PBE run on In2CTe [R3m], (11-20) surface, 4.0 Å film finished: ionization energy = 5.01 eV
PBEsol+D3 run on Sn2SSe3 [Cm, no. 8], 2D sheet, 2 layers (remark: doubtful) finished: ionization energy = 6.09 eV
LAK run on ScInN2, (010)-cut slab, about 9 Å thick finished: ionization energy = 4.28 eV
r2SCAN run on LiC [Immm, no. 71], (100) slab, 10.9 Å film finished: ionization energy = 6.27 eV
AM05 run on BaAg2SnSe4 [I222, no. 23], (010) slab, 3.7 Å film finished: ionization energy = 5.48 eV
HSE03 run on zincblende AlP, (110) slab, 5.8 Å film finished: ionization energy = 5.92 eV
HSE06@PBE run on rutile GeO2 [P42/mnm, no. 136], (001) slab, 7.2 Å film finished: ionization energy = 8.33 eV
r2SCAN+D3(BJ) run on rhombohedral Sb2Se3 [R-3m, no. 166], 2D sheet, 3 layers finished: ionization energy = 5.25 eV; vs experiment: Sb2Se3 (orthorhombic, Pbnm setting, Pnma): ionisation energy = 5.13 eV ((100) face, XPS valence band edge and secondary electron cut-off)
LDA run on ZrSn3S8 [P2/m, no. 10], 2D sheet, 2 layers finished: ionization energy = 6.74 eV
HSE06@PBE run on RbO [Immm, no. 71], (100) slab, 10.4 Å film finished: ionization energy = 3.37 eV
LDA run on 3R-MoSSe [R3m], sheet, 1 layer (remark: doubtful) finished: ionization energy = 6.12 eV
optB88-vdW run on Bi2O2Se [I4/mmm], (101) surface, 11.1 Å film finished: ionization energy = 4.70 eV; vs experiment: Bi2O2Se (I4/mmm): ionisation energy = 5.1 eV (n-type, valence band level)